Calculated properties

## ScPbSe2I [I-4m2, No. 119]
PBEsol results
mean atomic volume: 33.7 Å³/atom

## CdCo4O5 [I-4m2, No. 119]
r2SCAN results
formation energy from the elements: -1.11 eV atom⁻¹

## WMoN2 [P3m1], +2.4% uniaxial strain along [11-20]
PET-OMAD-S (machine-learned potential) results
mean atomic volume: 10.0 Å³/atom

## MnVSi2 [P21, No. 4], under uniaxial strain of -3.6% in the [010] direction, other dimensions fixed
PBEsol results
N(E) within ~0.2 eV of EF: 0.825 states/eV per atom
spin polarization ratio near the Fermi energy: 5.04 %
max. atomic spin moment ms: 0.571 Bohr magnetons
strain energy per atom: 20.39 meV atom⁻¹
uniaxial stress (+ tensile, − compressive): -15.22 GPa

## MoSnS2Se2 [P3m1, No. 156]
rev-vdW-DF2 results
remark: doubtful
N(E) within ~0.2 eV of EF: 0.252 states/eV per atom

## ordered ZnSn0.5Si0.5O3 [R3, No. 146], under +3.38% shear between [0001] and [1-100]
PBE results
computed bandgap energy: 1.77 eV

## As [Pm-3m, No. 221]
MACE-MPA-0 (machine-learned potential) results
isotropic shear modulus μ (Hill approximation): 43.53 GPa
VRH-averaged elastic modulus E: 111.3 GPa
single-crystal elastic constant C11: 217.2 GPa
single-crystal elastic constant C12: 17.37 GPa
single-crystal elastic constant C44: 23.03 GPa
measured: As (R-3m): Young's modulus 39 GPa

## 3C-SiC
PBE results
orientationally averaged electronic relative permittivity εr,∞: 6.955
mean long-wavelength refractive index: 2.637
refractive index difference ne − no: 0.000
measured: electronic permittivity 6.52, refractive index 2.65 (cubic, at 589 nm); SiC (phase not stated): size of the birefringence 0.043 (single crystal, at 589 nm)

## FeRhPtAl [Pmmm]
PBE results
net magnetic moment μ: 0.94 μB/atom

## wurtzite ZnS [P63mc, No. 186]
r2SCAN+D4 results
lowest zone-center optical phonon frequency (negative if imaginary): 71.05 1/cm
orientationally averaged electronic relative permittivity εr,∞: 5.384
mean long-wavelength refractive index: 2.320
refractive index difference ne − no: 0.024
measured: ZnS (phase not stated): electronic permittivity 5.2, refractive index 2.4 (approximate); ZnS (wurtzite, P63mc): size of the birefringence 0.004 (single crystal, at 1400 nm)

## MnGeO3 ilmenite
PBEsol results
mean atomic volume: 10.4 Å³/atom
measured: MnGeO3 (Pbca): volume 12.07 Å³/atom (diffraction)

## ordered PbHf0.5Ti0.5O3 [R3m, No. 160]
PBEsol results
D_calc: 9.297 g/cm³
average nearest-neighbor distance: 2.060 Å
length of lattice vector a: 5.687 Å
length of lattice vector c: 14.09 Å
shortest distance between lead and a neighbouring atom: 2.463 Å

## Ba2PbZr3O9 [P4/mmm], at 5 GPa
r2SCAN results
remark: doubtful
orientationally averaged effective hole mass (harmonic average): 1.583 mₑ

## Sc4InAlN6 [C2/m, No. 12], -1% [001] uniaxial strain
r2SCAN results
lowest zone-center optical phonon frequency (negative if imaginary): 132.1 1/cm
orientationally averaged electronic relative permittivity εr,∞: 8.140
mean long-wavelength refractive index: 2.853

## cubic BaSnO3, -0.5% [001] uniaxial strain
PBEsol results
remark: doubtful
orientationally averaged effective hole mass (harmonic average): 0.968 mₑ

## ordered LiCd0.5Zn0.5P [R3m, No. 160], -4.5% [1-100] uniaxial strain
PBE results
length of lattice vector a: 4.073 Å
length of lattice vector c: 20.83 Å
D_calc: 4.109 g/cm³
average nearest-neighbor distance: 2.491 Å
shortest Li nearest-neighbour distance: 2.469 Å
longest center-to-vertex distance in the Li coordination polyhedron: 2.983 Å

## Co3NiSi4 [R3, No. 146], at a pressure of 3 GPa
RPBE results
N(E) within ~0.2 eV of EF: 0.387 states/eV per atom

## Ge2SiN4 [Pm, No. 6], -1% [010] uniaxial strain
HSE06@PBE results
computed bandgap energy: 4.75 eV

## NbCo3 [Pm-3m, No. 221], at the lattice parameters of NbRu3
LDA results
net magnetic moment μ: 0.44 μB/atom
measured: unstrained NbCo3 (C15, Fd-3m): saturation moment per atom 0.128 μB

## In5AlN6 [R3]
LDA results
computed minimum direct band gap: 0.286 eV

## ordered Cd0.5Zn0.5In2O4 [F-43m, No. 216]
HSE06@PBE results
computed minimum direct band gap: 2.710 eV

## PdCu2O4 [I41/a, No. 88]
PBEsol results
formation energy from the elements: -0.49 eV atom⁻¹

## NiZnPBr [R3m]
LDA results
N(E) within ~0.2 eV of EF: 0.534 states/eV per atom
⟨vF⟩: 4.369 10⁵ m/s

## PbSnAsF [Amm2, No. 38]
rev-vdW-DF2 results
N(E) within ~0.2 eV of EF: 0.355 states/eV per atom
⟨vF⟩: 5.204 10⁵ m/s

## NaCl-type MoN
BLYP results
mean atomic volume: 10.7 Å³/atom
measured: MoN (P63mc): volume 10.01 Å³/atom (diffraction)

## Nb2B [P-3m1, No. 164], at the lattice parameters of Nb2C
r2SCAN results
N(E) within ~0.2 eV of EF: 0.553 states/eV per atom
⟨vF⟩: 4.543 10⁵ m/s

## ordered Sn0.5Ge0.5 [F-43m, No. 216]
GFN1-xTB (tight binding) results
mean atomic volume: 28.3 Å³/atom

## NbTiAl10 [P312]
PBE results
remark: doubtful
N(E) within ~0.4 eV of EF: 0.623 states/eV per atom

## SnSi2O6 [C222, No. 21]
PBE results
length of lattice vector a: 5.264 Å
b-axis length: 9.621 Å
length of lattice vector c: 5.923 Å
D_calc: 2.999 g/cm³
average nearest-neighbor distance: 1.669 Å

## Eu2OTe [R-3m, No. 166]
MACE-MPA-0 (machine-learned potential) results
single-crystal elastic constant C44: 40.98 GPa
Poisson's ratio (Voigt–Reuss–Hill average): 0.327
aggregate compressional wave velocity VP: 3.334 km s⁻¹
polycrystalline transverse sound velocity: 1.689 km s⁻¹
θD from elastic constants: 195.5 K

## B2NP [P-6m2, No. 187]
r2SCAN+D4 results
computed minimum direct band gap: 0.562 eV

## δ-Ni2Al3
PBE results
formation energy from the elements: -0.62 eV atom⁻¹
measured: formation enthalpy -282.6 kJ/mol, or -0.5858 eV/atom (δ)